Simulation summary

Fe3PtB2 (Fmm2) by AM05 (remark: doubtful: it includes the strain energy of another functional's geometry) -> formation energy -0.3 eV/atom
Sb2Se2Te (#166), -1% (0001) biaxial strain by PBE+D3(BJ) -> strain energy 1.507 meV atom⁻¹, average in-plane stress (tensile positive) -0.857 GPa
Bi2Ca2Sr2O (#44) by r²SCAN -> bulk modulus B 39 GPa
zincblende SiC by PBE+D3 -> calculated bandgap 1.4 eV; vs lab value: band gap 2.3 eV (β (cubic, 3C))
TiHfPb2O6 (#99) by PBE -> mh* (harmonic average over directions) 0.561 m_0
GaAl2B2N5 (R3m), R3m order with 12% unlike pairs by PBEsol -> ρ_calc 4.054 g/cm³, mean nearest-neighbour (NN) spacing 1.694 Å, lattice parameter along the a axis 2.917 Å, c lattice constant 71.84 Å
2H-WS2 (#194) by LDA -> GH 55.76 GPa, VRH-averaged elastic modulus E 134.1 GPa, Poisson's ratio (Voigt–Reuss–Hill average) 0.203; vs lab value: WS2 (P63/mmc): Young's modulus 302.4 GPa (monolayer)
Te-I by SevenNet-0 (machine-learned potential) (remark: doubtful: it relaxed to a cell whose proportions differ from the given one's by over 8%) -> C44 10.65 GPa, Poisson's ratio (Voigt–Reuss–Hill average) 0.426, longitudinal sound velocity vl (polycrystalline) 3.104 km s⁻¹, polycrystalline shear wave velocity 1.116 km s⁻¹, θD from the mean sound velocity 118.0 K; vs lab value: C44 31.8 GPa (single crystal), Poisson's ratio 0.33 (hexagonal), longitudinal speed of sound 2610 m/s, transverse speed of sound 1.41 km/s (polycrystal, 98% dense, ultrasonic pulse-echo), Debye temperature 153 K (low-temperature value)
Al5AgTi2 (#3) by r²SCAN -> shortest center-to-vertex distance in the Al coordination polyhedron 2.736 Å, longest Al bond length in the first coordination shell 2.896 Å
GeSiO4 (#4), under 3 GPa by PBEsol -> volume per atom 13 A^3/atom
HgPb2S2Se (#156) by HSEsol -> calculated bandgap 0.7 eV
InGaO3 (Cm), -1.2% uniaxial strain along [010] by HSE03 -> calculated bandgap 2.5 eV; vs lab value: unstrained InGaO3 (β-Ga2O3 type, C2/m): band gap 3.3 eV (approximate)
MgCdHF3 (Cmcm), +1.5% biaxial strain in the (001) plane by GLLB-SC -> calculated bandgap 7.1 eV
Cu5AuCl6 (#146) by GFN1-xTB (tight binding) -> volume per atom 22 A^3/atom
RuAsSb (#31) by PBEsol -> ρ_calc 8.785 g/cm³, mean nearest-neighbour (NN) spacing 2.502 Å, lattice parameter along the a axis 3.079 Å, unit cell dimension b 6.422 Å, c lattice constant 5.694 Å, average of the 4 shortest interatomic distances from the Sb site 2.653 Å; vs lab value: RuAsSb (loellingite, Pnnm): density 8.45 g/cm³ (298 K)
B4N3P (Pmm2) by PBE+D4 (remark: doubtful: it includes the strain energy of another functional's geometry) -> formation energy -0.5 eV/atom
SnSi3O8 (#143), under 1.5 GPa by r²SCAN -> volume per atom 17 A^3/atom
TiWO4 (#65), +2% (010) biaxial strain by PBE -> average DOS within approximately ±0.2 eV of the Fermi level 0.649 states/eV per atom
Fe7MnB4 (#35), -1.2% (001) biaxial strain by MACE-MPA-0 (machine-learned potential) -> strain energy 3.936 meV atom⁻¹, average in-plane stress (tensile positive) -5.984 GPa
FeTaSe4, sheet, +3.6% uniaxial strain along a shortest lattice vector by PBE (remark: without LO-TO splitting) -> maximum zone-center phonon frequency (no LO-TO splitting) 305 1/cm
TiW (Pm-3m) by PBE -> average DOS within approximately ±0.2 eV of the Fermi level 1.687 states/eV per atom, mean Fermi speed 4.422 10⁵ m/s
MgHg2STe2 (#44) by LDA -> volume per atom 29 A^3/atom
NbMo3N4 (#65) by PBE -> calculated bandgap 0.0 eV
Ge5Si3 (#25), [100] axis strained uniaxially by -1.5% by HSE06@PBE (remark: doubtful: the k-points may have missed a band edge, or a crossing of bands) -> calculated bandgap 1.0 eV
Ga3PAs2 (#44), with the lattice vectors of Ga3PSb2 by PBE -> mean nearest-neighbour (NN) spacing 2.551 Å, average of the 4 shortest interatomic distances from the As site 2.614 Å
Cu3InO2 (#51) by PBE -> lowest optical phonon frequency at Γ (imaginary shown as negative) 20.84 1/cm
AlIr3 (#221) by rev-vdW-DF2 (remark: without LO-TO splitting) -> maximum zone-center phonon frequency (no LO-TO splitting) 256 1/cm
TiZr2HfO8 (#121) by TASK -> electron effective mass m* 3.27 m_0
SnSiGe2O8 (P-1), +0.5% biaxial strain in the (001) plane by r²SCAN -> mh* (harmonic average over directions) 1.363 m_0, strain energy 0.535 meV atom⁻¹, average in-plane stress (tensile positive) 2.218 GPa
TaBaO3 (#221) by optB88-vdW -> volume per atom 14 A^3/atom
Na4SSe (Amm2) by PBE -> formation energy -1.0 eV/atom
alpha-quartz SiO2 (P3121), -1.5% biaxial strain in the (0001) plane by PET-OMat-S (machine-learned potential) -> volume per atom 13 A^3/atom; vs lab value: unstrained SiO2 (P3221): volume 12.55 Å³/atom (diffraction)